{"compound": "rhombohedral tantalum hemicarbide (Ta2C)", "space_group": "R-3m", "method": "DFT (PBEsol)", "density of states within about 0.2 eV of the Fermi level [states/eV per atom]": 0.609, "mean Fermi velocity [10⁵ m/s]": 3.843}
{"compound": "ZrPtGe2", "space_group": "Pmn21", "system": "(010) surface, 12.5 Å film", "method": "DFT (PBE)", "mean distance to the nearest neighbour [Å]": 2.623, "distance between the film's outermost nuclei [Å]": 11.13, "shortest distance between two atoms [Å]": 2.534}
{"compound": "CaCu5-type LaCu5", "space_group": "P6/mmm", "method": "SCAN", "density of states within about 0.4 eV of the Fermi level [states/eV per atom]": 0.576}
{"compound": "LuSH", "space_group": "P4/nmm", "system": "neutral H vacancy, 24-atom cell, from the pure elements", "method": "r2SCAN+D3(BJ)", "formation energy [eV]": 1.3}
{"compound": "Ru2GeSi", "space_group": "P4/mmm", "system": "Cu substituting for Ge, 1 in 8", "method": "PET-MAD-S 1.6 (machine-learned potential)", "substitution energy [eV]": 0.0}
{"compound": "trigonal Bi4SeS", "space_group": "P-3m1", "system": "point defect v_{S}⁰, supercell of 36 atoms", "method": "PBE+D3(BJ)", "density of states within about 0.4 eV of the Fermi level [states/eV per atom]": 0.342}
{"compound": "W3MoS8", "space_group": "P-6m2", "system": "neutral S vacancy (site 2 of 4), 48-atom cell", "method": "rev-vdW-DF2", "calculated widest gap near the Fermi level [eV]": 0.397, "calculated gap between filled and empty levels [eV]": 0.397, "expt.": "Mo0.25W0.75S2 (alloy, P63/mmc): optical gap 1.9 eV (1 layer, reflectance contrast at room temperature)"}
{"compound": "zinc-blende aluminum phosphide(110) slab", "system": "9.6 Å slab", "method": "HSE06 hybrid DFT", "calculated band gap [eV]": 1.7, "expt.": "bulk AlP (F-43m): band gap 2.45 eV (300 K)"}
{"compound": "LuOF", "space_group": "R-3m", "system": "(0001) surface, 6.2 Å film", "method": "PBEsol+D3(BJ)", "electron affinity [eV]": 1.8}
{"compound": "rhombohedral TaNbCN", "space_group": "R3m", "system": "point defect Cl_{C}, site fraction 1/7", "method": "DFT-LDA", "substitution energy [eV]": 2.4}
{"compound": "Ta2Nb2C3", "space_group": "R3m", "system": "Mo substituting for Nb (3-fold site), 1 in 8", "method": "r2SCAN+rVV10", "substitution energy [eV]": 0.9}
{"compound": "ScZnInO4", "space_group": "Imma", "system": "neutral In vacancy, 28-atom cell", "method": "DFT (PBE)", "net spin moment of the cell [μB]": 3, "largest spin moment on one atom [μB]": 0.356}
{"compound": "InSbTe3", "space_group": "R3m", "system": "sheet, 1 layer", "method": "DFT-LDA", "remark": "doubtful", "ionization energy [eV]": 5.3}
{"compound": "trigonal GeSi3", "space_group": "P3m1", "system": "point defect v_{Si}⁰ (site 8 of 9), supercell size: 36 atoms, chemical potential limit: Ge-rich", "method": "DFT (PBE)", "formation energy [eV]": 3.5}
{"compound": "orthorhombic titanium niobium oxide (TiNbO4)", "space_group": "Cmmm", "system": "(100) surface plane, 6.7 Å slab", "method": "r2SCAN meta-GGA", "remark": "doubtful: the average over energy may be far from the value at the Fermi level itself, and can even change the other way", "density of states within about 0.2 eV of the Fermi level [states/eV per atom]": 0.434}
{"compound": "HfTa2O6", "space_group": "I4/mmm", "system": "(100) surface, 5.3 Å film", "method": "DFT (PBEsol)", "density of states within about 0.2 eV of the Fermi level [states/eV per atom]": 0.618}
{"compound": "orthorhombic Ti2GaAl intermetallic", "space_group": "Pmmm", "system": "(110) surface plane, 6.9 Å slab", "method": "DFT (PBE)", "remark": "doubtful: it includes the strain energy of another functional's geometry", "surface energy [J/m2]": 1.6}
{"compound": "PdNiSi2", "space_group": "Pmn21", "system": "(100) surface, 10.2 Å film", "method": "DFT (PBE)", "remark": "doubtful: it includes the strain energy of another functional's geometry", "surface energy [J/m2]": 1.7}
{"compound": "LiMgN", "space_group": "P42/mmc", "method": "r2SCAN+rVV10", "calculated band gap [eV]": 2.7, "expt.": "LiMgN (alloy, Fm-3m): band gap 3.2 eV (photoacoustic spectroscopy)"}
{"compound": "monoclinic Ge2Si3", "space_group": "C2/m", "method": "BLYP", "calculated widest gap near the Fermi level [eV]": 0.447, "calculated gap between filled and empty levels [eV]": 0.447}
{"compound": "rhombohedral Ga2Al3PSb4(11-20) slab", "space_group": "R3m", "system": "4.2 Å slab", "method": "PET-OMat-S (machine-learned potential)", "surface energy [J/m2]": 0.4}
{"compound": "trigonal Ge2InSbTe5", "space_group": "P3m1", "system": "point defect I_{Te} (site 3 of 5), site fraction 1/20", "method": "rVV10", "density of states within about 0.4 eV of the Fermi level [states/eV per atom]": 0.357}
{"compound": "TiTaAlC", "space_group": "P-3m1", "system": "neutral C vacancy (next to 6 Ti), 32-atom cell, from the pure elements", "method": "DFT (PBEsol)", "formation energy [eV]": 3.1}
{"compound": "CdPbO2", "space_group": "P4mm", "method": "rev-vdW-DF2", "volume [Å³/atom]": 18}